DFT results

Q: What does r2SCANh give for TiRa<sub>2</sub>PoO<sub>6</sub> (space group I4mm, no. 107)?
A: The atomic volume is 15.5 A^3/atom.

Q: What does r²SCAN give for Na3InThO5 (space group Cm)?
A: The atomic volume is 13.7 A^3/atom.

Task: estimate the r²SCAN result for Ir<sub>3</sub>MgB (space group Pm-3m, no. 221).
Answer: atomic volume 13.7 A^3/atom

Q: What does r²SCAN give for Ir<sub>2</sub>CoYB<sub>2</sub> (space group Cmmm, no. 65) (no spin)?
A: The atomic volume is 12.4 A^3/atom.

Task: estimate the r2SCAN+U result for ReNbO<sub>6</sub> (space group P4, no. 75).
Answer: atomic volume 13.9 A^3/atom

Task: estimate the rev-vdW-DF2 result for GeICl<sub>2</sub> (space group C2/m, no. 12).
Answer: atomic volume 35.7 A^3/atom

Experiment gives NiBaO2 (Cmcm) a volume of 15.66 Å³/atom (diffraction).
Q: What does r2SCAN+U give for NiBaO2 (space group #122)?
A: The atomic volume is 15.4 A^3/atom.

Task: estimate the r²SCAN result for In<sub>3</sub>Au<sub>2</sub>CuHf<sub>3</sub> (space group P-4m2, no. 115).
Answer: atomic volume 21.3 A^3/atom

Q: What does r²SCAN give for Au<sub>5</sub>RhLa<sub>3</sub> (space group Amm2, no. 38)?
A: The atomic volume is 24.1 A^3/atom.

Q: What does r2SCAN+rVV10 give for KAg2NbS4 (space group I-42m)?
A: The atomic volume is 24.1 A^3/atom.

Experimentally, NiGe (Pnma) has a volume of 13.40 Å³/atom (diffraction).
Q: What does r²SCAN give for orthorhombic NiGe?
A: The atomic volume is 13.3 A^3/atom.

Task: estimate the r2SCAN+rVV10 result for MnBeSiTe<sub>4</sub> (space group I-4, no. 82).
Answer: atomic volume 29.0 A^3/atom

Q: What does r²SCAN give for Cr<sub>2</sub>PrNaO<sub>6</sub> (space group Cmmm, no. 65)?
A: The atomic volume is 10.7 A^3/atom.

Q: What does r2SCAN+rVV10 give for TlLi<sub>5</sub>S<sub>4</sub> (space group P-3m1, no. 164)?
A: The atomic volume is 18.4 A^3/atom.

Task: estimate the r²SCAN result for Mn2Se3 (space group Immm).
Answer: atomic volume 21.5 A^3/atom

Q: What does r²SCAN give for Lu2Ni2Al (space group Immm)?
A: The atomic volume is 17.5 A^3/atom.

Task: estimate the r²SCAN result for LiYCu2O4 (space group I41/a).
Answer: atomic volume 10.7 A^3/atom

Q: What does r²SCAN give for InNbS2 (space group P-6m2)?
A: The atomic volume is 20.8 A^3/atom.

Q: What does r²SCAN give for VFeCoO<sub>4</sub> (space group Imma, no. 74)?
A: The atomic volume is 10.4 A^3/atom.

Q: What does r²SCAN give for IrIn<sub>6</sub>O<sub>12</sub> (space group R-3, no. 148)?
A: The atomic volume is 12.2 A^3/atom.

Q: What does r²SCAN give for IrVO4 (space group Pc)?
A: The atomic volume is 10.2 A^3/atom.

Q: What does r2SCAN+rVV10 give for PtHg<sub>2</sub>I<sub>6</sub> (space group P2<sub>1</sub>/c, no. 14)?
A: The atomic volume is 37.0 A^3/atom.

Q: What does r²SCAN give for Fe<sub>5</sub>Mn<sub>3</sub>As<sub>4</sub> (space group Pm, no. 6)?
A: The atomic volume is 14.6 A^3/atom.

Task: estimate the r²SCAN result for Sn<sub>2</sub>MgF<sub>6</sub> (space group P2<sub>1</sub>/c, no. 14).
Answer: atomic volume 19.1 A^3/atom